formula	symmetry	system	method	remark	result	experimental value
Fe$_{3}$Cr$_{5}$Mn$_{3}$Si$_{5}$	R3m, rhombohedral	biaxially strained by +3% in the (0001) plane, cell otherwise fixed	DFT-r2SCAN	doubtful	spin polarisation near the Fermi level 28.27 %; largest spin moment on one atom 3.149 μB; energy relative to the unstrained cell 49.39 meV/atom; mean in-plane stress, positive in tension 5.657 GPa	-
Cu$_{2}$Ag$_{2}$O$_{3}$	I4$_{1}$/amd, tetragonal	-	DFT-r2SCAN	-	spin polarisation near the Fermi level 10.99 %	-
Mn$_{3}$TaZr$_{2}$	P4/mmm, tetragonal	under uniaxial strain of +1.6% in the [001] direction	DFT-PBEsol	doubtful	spin polarisation near the Fermi level -30.05 %; largest spin moment on one atom 0.622 μB	-
WMoRb$_{2}$Cl$_{12}$	R$\bar{3}$m, rhombohedral	-	MGGAC	-	spin polarisation near the Fermi level 89.91 %; largest spin moment on one atom 1.288 μB	-
Al$_{4}$V	Im$\bar{3}$m, cubic	-	SCAN	-	spin polarisation near the Fermi level -59.67 %; largest spin moment on one atom 0.636 μB	-
NiCo$_{3}$Ru$_{3}$	I4mm, tetragonal	biaxially strained by -4.5% in the (001) plane, cell otherwise fixed	DFT-r2SCAN	doubtful	spin polarisation near the Fermi level -14.10 %; energy relative to the unstrained cell 79.40 meV/atom; mean in-plane stress, positive in tension -27.00 GPa	-
CoCu4In	F-43m	+0.8% biaxial strain in the (001) plane	DFT-r2SCAN	doubtful: the cells may be in different spin or electronic states, so their differences needn't come from the stated change	spin polarisation near the Fermi level -53.74 %; largest spin moment on one atom 1.929 μB; energy relative to the unstrained cell -15.74 meV/atom; mean in-plane stress, positive in tension 0.395 GPa	-
Cu$_{3}$SrO$_{4}$	P4/mmm, tetragonal	-	DFT-PBEsol	doubtful	spin polarisation near the Fermi level 28.22 %	-
cubic VSrO$_{3}$	Pm$\bar{3}$m, cubic	+6.75% shear, axes [110] and [001]	DFT (LDA)	doubtful: the k-mesh, or the interpolation on it, may be too coarse	spin polarisation near the Fermi level 9.91 %; largest spin moment on one atom 0.271 μB	-
Ta2WVTe8	P3m1	-1.6% biaxial strain in the (0001) plane	r²SCAN+rVV10	-	spin polarisation near the Fermi level 4.74 %; largest spin moment on one atom 1.221 μB; mean in-plane stress, positive in tension -2.407 GPa	-
CuAl2-type iron digermanide	-	-	BEEF-vdW	-	spin polarisation near the Fermi level -7.51 %; largest spin moment on one atom 1.408 μB	ordered moment 1.2 μB (tetragonal Al2Cu type, for Fe)
Cr$_{2}$LaSi$_{2}$	I4/mmm, tetragonal	-	DFT-PBEsol	not the ground state; doubtful	spin polarisation near the Fermi level -15.34 %	-
MnAu$_{3}$NaTe$_{4}$	P$\bar{4}$3m, cubic	in the NaAu$_{3}$TiTe$_{4}$ lattice	DFT (LDA)	-	spin polarisation near the Fermi level 43.38 %; largest spin moment on one atom 3.390 μB	-
Ta5Mn4Co	P4/mmm	-	DFT-PBEsol	-	spin polarisation near the Fermi level 14.22 %	-
Zn$_{2}$CuPdEu$_{4}$	P$\bar{6}$m2, hexagonal	-	rVV10	-	spin polarisation near the Fermi level 64.18 %; shear modulus (Hill average) 11.48 GPa; Young's modulus (Hill average) 30.18 GPa; elastic constant C11 56.23 GPa; elastic constant C12 35.65 GPa; elastic constant C13 16.24 GPa	-
DyAgCu₄	#216	-2% biaxial strain in the (111) plane	DFT-r2SCAN	-	spin polarisation near the Fermi level -63.13 %; largest spin moment on one atom 4.661 μB	-